Computed values

Formula  Space group  System  Theory  Result  experiment
monoclinic Mn2SiMoO7  Cm, no. 8  -  DFT-PBEsol  crystallographic density Dx 4.253 g cm⁻³; mean nearest-neighbour distance 1.766 Å; cell parameter a 6.408 Å; b-axis lattice constant 8.624 Å; length of lattice vector c 4.991 Å; lattice angle β of the conventional cell 101.7 deg  -
trigonal VReS2Se2  P3m1, no. 156  -  PBE+D3(BJ)  crystallographic density Dx 7.291 g cm⁻³; mean nearest-neighbour distance 2.420 Å; cell parameter a 3.177 Å; length of lattice vector c 23.93 Å; mean distance between the vanadium site and the 6 closest atoms 2.373 Å  -
Li4AgI5  R-3m  -  DFT-PBE  crystallographic density Dx 4.603 g cm⁻³; mean nearest-neighbour distance 3.023 Å; cell parameter a 4.287 Å; length of lattice vector c 52.36 Å; mean distance between the iodine site and the 6 closest atoms 3.029 Å  -
rhombohedral Hg2PF  R3m, no. 160  -  DFT-PBEsol  crystallographic density Dx 8.105 g cm⁻³; mean nearest-neighbour distance 2.456 Å; cell parameter a 4.218 Å; length of lattice vector c 18.00 Å; mean distance between the fluorine site and the 4 closest atoms 2.541 Å  -
orthorhombic AlCu  Cmmm, no. 65  -  DFT-PBEsol  crystallographic density Dx 5.589 g cm⁻³; mean nearest-neighbour distance 2.499 Å; cell parameter a 2.800 Å; b-axis lattice constant 4.641 Å; length of lattice vector c 4.140 Å; mean distance between the aluminum site and the 14 closest atoms 2.777 Å  AlCu (η, C2/m): density = 5.31 g/cm³
P4NI  P3m1  -  rev-vdW-DF2  crystallographic density Dx 3.659 g cm⁻³; mean nearest-neighbour distance 2.304 Å; cell parameter a 3.193 Å; length of lattice vector c 27.21 Å; mean distance between the phosphorus site and the 3 closest atoms 2.166 Å  -
cubic cesium thallium trichloride (CsTlCl3)  Fm-3m, no. 225  biaxially strained by -3% in the (001) plane  DFT (r2SCAN)  crystallographic density Dx 4.440 g cm⁻³; mean nearest-neighbour distance 2.862 Å; minimum first-shell distance around Cs 3.831 Å; longest Cs–neighbour distance in the first coordination sphere 3.920 Å; (001) out-of-plane strain 1.503 %  -
trigonal WPtTe4  P-3m1, no. 164  -  DFT-PBEsol  crystallographic density Dx 9.838 g cm⁻³; mean nearest-neighbour distance 2.705 Å; cell parameter a 3.848 Å; length of lattice vector c 11.71 Å; mean distance between the tungsten site and the 6 closest atoms 2.759 Å  -
rhombohedral BeHg2Cd2Te5  R3m, no. 160  -  DFT-PBE  crystallographic density Dx 6.239 g cm⁻³; mean nearest-neighbour distance 2.748 Å; cell parameter a 4.563 Å; length of lattice vector c 56.37 Å; mean distance between the cadmium site and the 4 closest atoms 2.843 Å  -
cubic K2SnBr6  Fm-3m  -0.8% biaxial strain in the (001) plane  DFT (r2SCAN)  crystallographic density Dx 3.762 g cm⁻³; mean nearest-neighbour distance 2.862 Å; minimum first-shell distance around Br 2.611 Å; longest Br–neighbour distance in the first coordination sphere 2.621 Å; (001) out-of-plane strain 0.873 %  unstrained K2SnBr6 (phase not stated): density = 3.783 g/cm³
rhombohedral MoSTe  R3m, no. 160  -  PBE+D3(BJ)  crystallographic density Dx 7.027 g cm⁻³; mean nearest-neighbour distance 2.516 Å; cell parameter a 3.324 Å; length of lattice vector c 18.94 Å; mean distance between the molybdenum site and the 6 closest atoms 2.565 Å  -
PtGe  F-43m  -  DFT-PBEsol  crystallographic density Dx 10.40 g cm⁻³; mean nearest-neighbour distance 2.403 Å; cell parameter a 5.549 Å; mean distance between the platinum site and the 4 closest atoms 2.403 Å  -
rhombohedral SiZr3O8  R-3m, no. 166  -  DFT-PBEsol  crystallographic density Dx 5.876 g cm⁻³; mean nearest-neighbour distance 2.043 Å; cell parameter a 3.565 Å; length of lattice vector c 33.09 Å; mean distance between the silicon site and the 8 closest atoms 2.021 Å  -
B2 ScRu  Pm-3m  -  DFT-PBE  crystallographic density Dx 7.309 g cm⁻³; mean nearest-neighbour distance 2.783 Å; cell parameter a 3.213 Å; mean distance between the scandium site and the 8 closest atoms 2.783 Å  density = 7.4 g/cm³ (B2), a = 3.203 Å (experimental lattice constant quoted from earlier work)
W3TaS2Se6  Pm  -  PBE+D3(BJ)  crystallographic density Dx 8.975 g cm⁻³; mean nearest-neighbour distance 2.478 Å; cell parameter a 5.694 Å; b-axis lattice constant 3.288 Å; length of lattice vector c 12.56 Å; lattice angle β of the conventional cell 90.04 deg  -
orthorhombic PbSnSbF  Amm2, no. 38  -  rev-vdW-DF2  crystallographic density Dx 7.291 g cm⁻³; mean nearest-neighbour distance 2.870 Å; cell parameter a 3.326 Å; b-axis lattice constant 4.068 Å; length of lattice vector c 15.71 Å; mean distance between the antimony site and the 5 closest atoms 3.166 Å  -
cubic Rb8SnGeS8  F-43m, no. 216  uniaxially strained by +0.5% along [001]  DFT-PBEsol  crystallographic density Dx 3.225 g cm⁻³; mean nearest-neighbour distance 2.754 Å; minimum first-shell distance around Sn 2.406 Å; longest Sn–neighbour distance in the first coordination sphere 2.406 Å; mean ε_trans -0.108 %  -
trigonal Ba3ZrPb2O9  P-3m1, no. 164  -  DFT-PBEsol  crystallographic density Dx 7.651 g cm⁻³; mean nearest-neighbour distance 2.282 Å; cell parameter a 6.010 Å; length of lattice vector c 7.365 Å; mean distance between the lead site and the 6 closest atoms 2.151 Å  -
triclinic Na2BiSbO4  P1, no. 1  -  DFT-PBE  crystallographic density Dx 5.642 g cm⁻³; mean nearest-neighbour distance 2.136 Å; cell parameter a 6.031 Å; b-axis lattice constant 7.525 Å; length of lattice vector c 9.445 Å  -
Te  Pbam  at 4 GPa  DFT-PBEsol  crystallographic density Dx 7.244 g cm⁻³; mean nearest-neighbour distance 3.063 Å; minimum distance from Te to any other atom 3.063 Å  Te (hexagonal-rhombohedral, P3121) at ambient pressure: density = 6.24 g/cm³ (293 K)
trigonal Ga2PSb  P3m1, no. 156  -  DFT-PBE  crystallographic density Dx 4.796 g cm⁻³; mean nearest-neighbour distance 2.470 Å; cell parameter a 4.133 Å; length of lattice vector c 6.838 Å; mean distance between the gallium site and the 4 closest atoms 2.546 Å  -
Cd2MgZnTe4  Ama2  -  DFT-PBE  crystallographic density Dx 5.028 g cm⁻³; mean nearest-neighbour distance 2.761 Å; cell parameter a 9.149 Å; b-axis lattice constant 9.168 Å; length of lattice vector c 12.99 Å  -
orthorhombic KSbCrO3  Imm2, no. 44  -  DFT-PBEsol  crystallographic density Dx 4.947 g cm⁻³; mean nearest-neighbour distance 1.996 Å; cell parameter a 3.640 Å; b-axis lattice constant 3.908 Å; length of lattice vector c 12.31 Å; mean distance between the antimony site and the 7 closest atoms 2.629 Å  -
cubic ZnLi  Pm-3m, no. 221  -  DFT-PBEsol  crystallographic density Dx 4.261 g cm⁻³; mean nearest-neighbour distance 2.635 Å; cell parameter a 3.043 Å; mean distance between the zinc site and the 8 closest atoms 2.635 Å  -
monoclinic Au3AgSb  P2/m, no. 10  -  DFT-PBEsol  crystallographic density Dx 13.49 g cm⁻³; mean nearest-neighbour distance 2.756 Å; cell parameter a 5.762 Å; b-axis lattice constant 4.734 Å; length of lattice vector c 7.406 Å; lattice angle β of the conventional cell 90.08 deg  -
trigonal InAl2Sb3  P3m1, no. 156  -  DFT-PBE  crystallographic density Dx 4.588 g cm⁻³; mean nearest-neighbour distance 2.721 Å; cell parameter a 4.497 Å; length of lattice vector c 11.03 Å; mean distance between the aluminum site and the 4 closest atoms 2.724 Å  -
hexagonal InB3N4  P-6m2, no. 187  -  DFT-PBE  crystallographic density Dx 3.744 g cm⁻³; mean nearest-neighbour distance 1.624 Å; cell parameter a 3.229 Å; length of lattice vector c 9.982 Å; avg. 1NN shell distance (B site) 1.767 Å  -
Pb3ZnTe4  R-3m  -  DFT-PBE  crystallographic density Dx 7.685 g cm⁻³; mean nearest-neighbour distance 3.152 Å; cell parameter a 4.491 Å; length of lattice vector c 44.44 Å; mean distance between the tellurium site and the 6 closest atoms 3.191 Å  -
trigonal W2NbC3  P-3m1, no. 164  -  DFT-PBE  crystallographic density Dx 12.83 g cm⁻³; mean nearest-neighbour distance 2.187 Å; cell parameter a 3.112 Å; length of lattice vector c 7.668 Å; mean distance between the tungsten site and the 6 closest atoms 2.193 Å  -
tetragonal Rb2PbSnI6  P4/mmm, no. 123  -  DFT-PBE  crystallographic density Dx 4.106 g cm⁻³; mean nearest-neighbour distance 3.409 Å; cell parameter a 6.337 Å; length of lattice vector c 12.67 Å; mean distance between the rubidium site and the 12 closest atoms 4.481 Å  -
AgEuHfWO6  F-43m  -  DFT-PBEsol  crystallographic density Dx 9.353 g cm⁻³; mean nearest-neighbour distance 2.127 Å; cell parameter a 7.990 Å; mean distance between the silver site and the 12 closest atoms 2.825 Å  -
zinc-blende gallium nitride  -  -  DFT-PBEsol  crystallographic density Dx 6.117 g cm⁻³; mean nearest-neighbour distance 1.947 Å; cell parameter a 4.497 Å; mean distance between the nitrogen site and the 4 closest atoms 1.947 Å  density = 6.095 g/cm³ (zincblende), a = 4.511 Å (cubic (c-GaN), 300 K)